DFT results

ordered PbS0.5Se0.5 [R-3m, No. 166] was studied in HSE06 hybrid DFT, where its computed minimum vertical band gap equals 0.906 eV. When PbS0.5Se0.5 (alloy, Fm-3m) is measured, the band gap is 0.33 eV (300 K). Within GW (G0W0 from LDA), rock-salt zinc oxide [Fm-3m, No. 225] (-2% biaxial strain parallel to (111)) is found to have a computed minimum vertical band gap of 3.471 eV. Experiment gives unstrained ZnO (P63mc) a band gap of 3.4 eV (298 K). Within B3LYP, Rb2PdI6 [Fm-3m] is found to have a computed minimum vertical band gap of 0.850 eV. cubic perovskite potassium magnesium fluoride [Pm-3m, No. 221] (+3.6% biaxial strain parallel to (001)) was studied in PBE0@PBE, where its computed minimum vertical band gap equals 9.890 eV. Within HSEsol, BePbS2 [P3m1, No. 156] is found to have a computed minimum vertical band gap of 2.093 eV. KAgO [I4/mmm] was studied in HSEsol, where its computed minimum vertical band gap equals 2.919 eV. Within GW (G0W0 from PBE), InAl2Sb3 [P3m1] (+0.5% uniaxial strain along [1-100]) is found to have a computed minimum vertical band gap of 0.926 eV. CaB2SnO6 [R-3, No. 148] (under 12 GPa pressure) was studied in HSE06@PBE, where its computed minimum vertical band gap equals 6.778 eV.